## RbBe4As3 in P4/mmm, #123
PET-MAD-S 1.6 (machine-learned potential) results
lowest zone-centre optic mode frequency (negative when imaginary): 69.94 cm-1
average lattice thermal conductivity at room temperature: 5.196 W/(m·K)
phonon thermal conductivity perpendicular to the c-axis at room temperature: 6.949 W/(m·K)
κL,c(300 K): 1.690 W/(m·K)
κl,avg (300 K, no isotope scattering): 5.211 W/(m·K)

## Zn2P2O7 in C2/c, #15
PBEsol results
average volume per atom: 11.2 A^3/atom
experiment: volume 10.96 Å³/atom (diffraction)